Calculated properties

1. rocksalt magnesium selenide (space group Fm-3m): r2SCAN+rVV10 V/N 20.3 Å3/atom
2. paraelectric antimony sulfoiodide: r2SCAN+D4 V/N 30.6 Å3/atom; vs expt.: volume = 29.73 Å³/atom (diffraction)
3. Ca4Al6O13 (space group I-43m): r2SCAN+U V/N 14.8 Å3/atom; vs expt.: volume = 15.12 Å³/atom (diffraction)
4. Y2AuSn (space group Amm2): r2SCAN+rVV10 V/N 25.7 Å3/atom
5. CsCl-type TiTc: DFT-r2SCAN V/N 14.8 Å3/atom; vs expt.: volume = 15.04 Å³/atom (diffraction)
6. matlockite-type samarium oxychloride: DFT-r2SCAN V/N 17.9 Å3/atom; vs expt.: volume = 17.76 Å³/atom (diffraction)
7. Nb3S2 (space group Pnma): r2SCAN+rVV10 V/N 15.7 Å3/atom
8. kagome iron monostannide (space group P6/mmm): DFT-r2SCAN V/N 18.3 Å3/atom; vs expt.: volume = 18.15 Å³/atom (diffraction)
9. Ca2ZnSi (space group Amm2): DFT-r2SCAN V/N 25.1 Å3/atom
10. RuCu2Ga7 (space group P4/mnc): DFT-r2SCAN V/N 15.3 Å3/atom
11. Mn4H7 (space group P-43m): r2SCAN+rVV10 V/N 6.7 Å3/atom
12. Fe5GeB2 (space group I4/mcm): DFT-r2SCAN V/N 10.3 Å3/atom